At the r2SCAN meta-GGA level, KMnV₂O₇ (space group P2/c) shows a largest on-site spin moment of 3.710 μ_B.

According to r2SCAN meta-GGA, Li₂NiMn₃O₈ (space group R3̄m) (biaxially strained by +1% in the (0001) plane) (remark: not the ground state) has a largest on-site spin moment of 2.591 μ_B. Experiment gives LiNi0.5Mn1.5O4 (P4332) an ordered moment of 2.8 μB (for Mn, at 5 K, by neutron diffraction, on a powder).

At the GGA-PBEsol level, polar corundum GaFeO₃ (remark: not the ground state) shows a largest on-site spin moment of 3.999 μ_B. Experimentally, GaFeO3 (Pc2_1n, Pna21) has an ordered moment of 4.5 μB (for Fe, Fe2 site).

According to DFT-LDA, GdAgS2 (space group R3m) has a largest on-site spin moment of 6.893 μ_B.

At the r2SCAN meta-GGA level, Mn₇HgO₁₂ (space group R3̄) shows a largest on-site spin moment of 3.860 μ_B.

At the PBE+U level, EuRu4P12 (space group Im-3) shows a largest on-site spin moment of 6.599 μ_B.

At the PBE+U level, CaAgVF₆ (space group P3̄1c) shows a largest on-site spin moment of 1.890 μ_B.

At the GGA-PBEsol level, VTaO₄ (space group Cmc2₁) (5 GPa) shows a largest on-site spin moment of 1.862 μ_B.

At the optB88-vdW level, VNbMo₂O₁₀ (space group P4mm) shows a largest on-site spin moment of 0.498 μ_B.

According to PBE+U, Mg23Gd6C (space group Fm-3m) has a largest on-site spin moment of 7.000 μ_B.

At the r2SCAN meta-GGA level, Cu3Cr2NiO6 (space group C2/m) shows a largest on-site spin moment of 2.850 μ_B.

According to DFT-LDA, a free-standing 2D crystal of TiBr₃ (titanium tribromide) (in-plane εxx = εyy = -1.5%) has a largest on-site spin moment of 0.825 μ_B, an E_strained − E_unstrained of 3.148 meV per atom and an average in-plane stress σ2D (+ tensile, − compressive) of -0.797 N/m.

At the r2SCAN meta-GGA level, Na₂MnCl₄ (space group Pbam) ([001] axis strained uniaxially by +3%) shows a largest on-site spin moment of 4.448 μ_B.

According to GGA-PBE, Rb₂AgCrF₆ (space group Fm3̄m) ([110] axis strained uniaxially by -3%) has a largest on-site spin moment of 2.817 μ_B, an E_strained − E_unstrained of 2.173 meV per atom and a uniaxial normal stress (compression negative) of -1.237 GPa.

According to PBE+U, Ba4RuCoO8 (space group Cmmm) has a largest on-site spin moment of 3.030 μ_B.

According to optB88-vdW+U, cubic rubidium hexafluoromanganate(IV) (biaxially strained by +1.6% in the (111) plane) has a largest on-site spin moment of 2.905 μ_B.

According to GGA-PBEsol, FeCl₂ (ferrous chloride) (space group C2/m) ([010] axis strained uniaxially by +0.5%) (remark: not the ground state) has a largest on-site spin moment of 3.364 μ_B. Measurements on unstrained FeCl2 (R-3m) find an ordered moment of 4.5 μB (for Fe, neutron diffraction).

According to LDA+U, H2NiO2 (space group P-3m1) has a largest on-site spin moment of 1.670 μ_B. Measurements on it find an ordered moment of 2 μB (beta, brucite type, powder, for Ni, neutron diffraction).

At the HSE06 hybrid DFT level, H4CoO2BrCl (space group Cm) shows a largest on-site spin moment of 2.707 μ_B.

According to PBE+U, GdEuReC₂ (space group Pnma) has a largest on-site spin moment of 6.950 μ_B.

According to GGA-PBEsol, Ba₂FeSnO₆ (space group Fm3̄m) has a largest on-site spin moment of 3.166 μ_B and a total energy with respect to the P4/mmm structure of 22.28 meV per atom.

At the r2SCAN meta-GGA level, KFeSnO₄ (space group Pnma) shows a largest on-site spin moment of 4.010 μ_B.

At the PBE+U level, Rb2MnFeF8 (space group P21/c) shows a largest on-site spin moment of 4.410 μ_B.

At the r2SCAN meta-GGA level, TiVO₄ (space group P2₁/c) shows a largest on-site spin moment of 1.040 μ_B.